At the PBEsol level, GaAl3O6 in R3 shows a computed band gap of 4.5 eV. When GaAl3O6 (alloy, R-3c) is measured, the band gap is 7.88 eV (film, XPS energy-loss onset).

According to GW (G0W0@PBE), Si7Ge in P-43m has a computed band gap of 0.9 eV.

At the HSE06@PBE level, Al6Sb5As in Pm ([100] axis strained uniaxially by -3%) shows a computed band gap of 1.1 eV.

At the HSE06@PBE level, InTe in R3m (under 1.5 GPa pressure) (remark: doubtful: the step to a band edge, which was taken from another method's bands, may not hold here) shows a computed band gap of 0.5 eV. As measured, InTe (I4/mcm) at ambient pressure has a band gap of 0.22 eV (polycrystal, optical absorption).

At the PBE level, Fe7Co6Ni in P2/m (under biaxial strain of +1% in the (001) plane, other dimensions fixed) shows a computed band gap of 0.0 eV.

At the HSE06@PBE level, GaAlAsSb in R3m ([0001] axis strained uniaxially by +1%) shows a computed band gap of 1.0 eV.

According to revTPSS, Sn2CSi5 in Cmm2 (under 4 GPa pressure) has a computed band gap of 0.0 eV.

According to LDA, Li2BiCl5 in I4/m has a computed band gap of 2.1 eV.